Ti3MoCu2 (space group No. 123) was studied in HSE, where its density of states N(E) averaged over approximately E_F ± 0.4 eV equals 0.832 states/eV per atom.
Within r²SCAN, AgAuAl2S4 (space group P3m1) (2 + 2 superlattice) is found to have a formation enthalpy of -0.78 eV/atom.
Zr2TaAu (space group No. 123) was studied in r²SCAN, where its average volume per atom equals 20.0 Å³/atom.
Within Stillinger-Weber (force field), wurtzite CdSe (space group P63mc) is found to have a bulk modulus B of 54 GPa. As measured, it has a bulk modulus of 53 GPa.
Within vdW-DF2, LaFeO3 (space group Pm-3m) is found to have a density of states N(E) averaged over approximately E_F ± 0.4 eV of 0.593 states/eV per atom, a spin polarisation in the vicinity of the Fermi level of -67.83 % and a largest local magnetic moment (spin contribution) of 2.123 μ_B. Experiment gives LaFeO3 (orthorhombic perovskite, Pnma) an ordered moment of 4.4 μB (for Fe, neutron diffraction).
Within r²SCAN, Ti2Nb2MoCo3 (space group No. 123) (4/4 SL) is found to have a magnetic moment per atom of 0.44 Bohr magnetons per atom.
Within sX-LDA, tetragonal scheelite BiVO4 (space group I41/a) is found to have a calculated bandgap energy of 3.20 eV.
Within r²SCAN, BaS3 (space group Aea2) is found to have an average volume per atom of 28.5 Å³/atom. In experiments on BaS3 (P21212), the volume is 24.16 Å³/atom (diffraction).
Within r²SCAN+rVV10, TaNbCo (space group No. 127) (1/1 SL) is found to have a density of states N(E) averaged over approximately E_F ± 0.4 eV of 0.894 states/eV per atom.
Ba2HFI2 (space group No. 115) (1/1 SL) was studied in r²SCAN, where its mass density equals 5.213 g cm⁻³, its mean NN distance equals 2.995 angstrom, its lattice constant a equals 4.708 angstrom, its lattice constant c equals 7.882 angstrom, its average distance between F and its 4 nearest neighbours equals 2.704 angstrom and its average distance between H and its 4 nearest neighbours equals 2.704 angstrom.
BaAuSn (space group No. 62) was studied in GGA-PBEsol, where its calculated bandgap energy equals 0.00 eV.
MnRhZn2 (space group No. 123) was studied in MACE-MPA-0 (machine-learned potential), where its elastic stiffness c44 equals 92.04 GPa, its max. Γ phonon freq. (computed cell) equals 244.8 1/cm, its Poisson's ratio ν_H in the Hill approximation equals 0.335, its longitudinal acoustic velocity (polycrystalline average) equals 4.917 km/s, its polycrystalline transverse sound velocity equals 2.451 km/s and its Debye temperature from elastic wave velocities equals 339.5 K.
MgAsP (space group No. 24) (1/1 SL) was studied in r²SCAN, where its formation enthalpy equals -0.43 eV/atom.
Within GGA-PBEsol, BaAu2Ga2 (space group No. 129) is found to have a density of states N(E) averaged over approximately E_F ± 0.4 eV of 0.542 states/eV per atom.
Within HSE, AlAg (space group No. 187) (3/3 SL) is found to have an average volume per atom of 17.0 Å³/atom. When AlAg (R-3m) is measured, the volume is 17.18 Å³/atom (diffraction).
Within HSE, PdAl (space group Pnma) is found to have a formation enthalpy of -0.97 eV/atom. Experimentally, PdAl (phase not stated) has a formation enthalpy of -39 kcal/mol (298 K).
Ca2La2Zn2Al (space group No. 160) (4/4 SL) was studied in GGA-PBEsol, where its average volume per atom equals 27.3 Å³/atom.
Within GGA-PBEsol, Ti4Mn3Rh (space group No. 123) is found to have a density of states N(E) averaged over approximately E_F ± 0.4 eV of 0.859 states/eV per atom.
Within DFT-LDA, a freestanding sheet of PbZnSeTe (parallel-stacked bilayer, Se on top of Zn) (remark: doubtful) is found to have an electron affinity (EA) of 4.82 eV.
Sn3SSeTe (space group No. 44) was studied in r²SCAN, where its average volume per atom equals 28.7 Å³/atom.
Within r²SCAN, La2AuZnSiGe (space group No. 187) (1/1 SL) is found to have a calculated bandgap energy of 0.00 eV.
CsRbH2Te2 (space group P21/m) (2 + 2 superlattice) was studied in GGA-PBEsol, where its average volume per atom equals 35.2 Å³/atom.
Within r²SCAN, V6RhGa (space group No. 200) is found to have a density of states N(E) averaged over approximately E_F ± 0.4 eV of 1.013 states/eV per atom.
A sheet of SrH2S2 (two layers, parallel, H over Sr) was studied in r²SCAN+D3(BJ), where its electron affinity (EA) equals 1.28 eV.